Simulation summary

DFT-r2SCAN predicts that MnP2V [Pmc21] (NM calculation) has a ρ of 5.69 g cm⁻³, an E_coh per atom of 4.29 eV/atom and a density of states at the Fermi level of 0.503 per eV per atom.
DFT-r2SCAN predicts that the (111) surface of SrIrO4 [C2/c] has an adsorption energy for H2O bound to a cationic metal or metalloid centre of -0.87 eV, an adsorption energy for NH3 bound to a cationic metal or metalloid centre of -0.76 eV and a relative energy of adsorption ΔEad(H2O) − ΔEad(NH3) at a surface metal or metalloid ion of -0.11 eV.
r²SCAN+rVV10 gives lanthanum arsenate [I41/a] a calculated VBM–CBM gap of 4.9 eV.
DFT-r2SCAN gives orthorhombic chromium monoboride(010) a surface energy σ of 2.9 J/m².
DFT-PBEsol gives La23PtAl72 [P-6m2] a calculated VBM–CBM gap of 0.0 eV.
DFT-r2SCAN predicts that Al12MgO24Se2Sr7(02-21) [R3m] has a surface energy σ of 1.3 J/m².
r²SCAN+rVV10 predicts that CuScSe2 [C2/m] has an atomic volume of 20 Å^3/atom.
DFT-r2SCAN predicts that Ag2Ca3Cl8 [C2/m] has a ρ of 2.93 g cm⁻³, a formation energy ΔEcp relative to the most competing phases of 20 meV atom⁻¹ and an E_coh per atom of 3.80 eV/atom.
DFT-r2SCAN gives AlBaGeH [P3m1] an atomic volume of 22 Å^3/atom. In the lab, it shows a volume of 21.32 Å³/atom (300 K, diffraction).
DFT-r2SCAN predicts that WC-type ruthenium monoboride(11-22) has a work function φ of 4.4 eV.
DFT-r2SCAN gives Ag5Ca3(20-21) [P-62m] a surface energy σ of 0.7 J/m².
DFT-r2SCAN gives Nb48InSi15 [P1] a ρ of 7.55 g cm⁻³, a formation energy ΔEcp relative to the most competing phases of 30 meV atom⁻¹, an E_coh per atom of 6.39 eV/atom and a density of states at the Fermi level of 0.61 per eV per atom.
DFT-r2SCAN gives Fe2AsS3 [Pm] a maximum on-site magnetic moment of 1.00 Bohr magnetons, a saturation magnetisation μ_0M_s of 0.00 T, an absolute DOS spin polarization at EF of 0.00 % and an energy by which FM order is favored over the best competing order of -6 meV per magnetic atom.
DFT-r2SCAN predicts that Pd6CuSn2 [P42/mnm] has a ρ of 11.12 g cm⁻³, a formation energy ΔEcp relative to the most competing phases of 5 meV atom⁻¹, an E_coh per atom of 4.33 eV/atom and a density of states at the Fermi level of 0.39 per eV per atom.
r²SCAN+rVV10 predicts that Ag3BaCa [Cmcm] has an atomic volume of 28 Å^3/atom.
DFT-r2SCAN gives Pt6B [C2/c] a ρ of 19.50 g cm⁻³, a formation energy ΔEcp relative to the most competing phases of 40 meV atom⁻¹, an E_coh per atom of 5.85 eV/atom and a density of states at the Fermi level of 0.96 per eV per atom.
DFT-r2SCAN predicts that rock-salt ZrN [Fm-3m] (no spin) has a ρ of 7.25 g cm⁻³, an E_coh per atom of 7.17 eV/atom and a density of states at the Fermi level of 0.324 per eV per atom. As measured, ZrN (Fm-3m) has a density of 7.4 g/cm³. As measured, ZrN (NaCl type, Fm-3m) has a cohesive energy of 7.52 eV per atom.
r²SCAN+rVV10 predicts that HgS8Sn4 [R-3m] has a net magnetization of 0.0 μB per atom.
DFT-r2SCAN gives neutral V_Ti in monoclinic barium orthotitanate (Ti-rich conditions) a formation energy of 12.6 eV.
the study of doping limits (r²SCAN, against HSE06's band edges) gives CuPt-ordered In0.5Ga0.5P an EC − EF at the n-type doping limit of -0.53 eV and a p-type doping limit relative to the valence band maximum of -0.48 eV.
an optimally tuned hybrid (PBE-based) gives double perovskite strontium yttrium tantalate a tuned fraction of short-range exact exchange of 26.3 % and a spread of the Wannier function used for tuning of 1.25 Å².
DFT-r2SCAN gives La4O2Si(130) [Cmcm] a surface energy σ of 0.7 J/m².
DFT-r2SCAN gives the (114) surface of La3Sn4 [Cmcm] a work function φ of 3.5 eV.
r²SCAN+U gives ZnSc11W12O48 [P1] a calculated VBM–CBM gap of 1.6 eV.
HSE06 without dispersion (on r²SCAN+D4's structures) predicts that AlCuP2S6 [R3] (scheme: MBD-FI, parts: layers) has an exfoliation energy per unit area from dispersion-uncorrected HSE06 of -1.7 meV Å⁻².
HSE06 with spin-orbit coupling predicts that LiNbO2 [P63/mmc] has an offset of the lowest direct bandgap above the fundamental bandgap (HSE06 hybrid functional with spin–orbit interaction) of 0.00 eV and a HSE06 energy gap without minus with spin-orbit interaction of 0.06 eV.
r²SCAN+rVV10 gives As4Ba4Zr [P-43n] an atomic volume of 35 Å^3/atom.
DFT-r2SCAN predicts that strontium peroxide [I4/mmm] has an atomic volume of 14 Å^3/atom. Measurements on it find a volume of 13.76 Å³/atom (diffraction).
DFT-r2SCAN predicts that BrOTb [R-3m] has a closest approach in energy of the top valence band to the next lower band around the VBM of 0.05 eV, a minimum eigenvalue of the hole effective-mass tensor of 0.38 m₀, a maximum eigenvalue of the hole effective-mass tensor of 7.02 m₀, a splitting between the spin-up and spin-down valence band maxima of 0.00 eV and a splitting between the top two valence bands at the VBM of 0.13 eV.
DFT-r2SCAN predicts that Cu5MnPd2 [Pbam] has a net magnetization of 0.0 μB per atom.
DFT-r2SCAN predicts that AuIn4Ni [P4/mmm] has an atomic volume of 21 Å^3/atom.
DFT-r2SCAN predicts that AlFe14V [Cmmm] has a particle elongation (Gibbs–Wulff construction) of 1.02, a flatness of the equilibrium crystal habit of 1.01, an area-weighted mean surface energy from the Wulff construction of 2.519 J/m², a 5 nm particle formation energy of 0.156 eV/atom and an ECS sphericity of 0.97.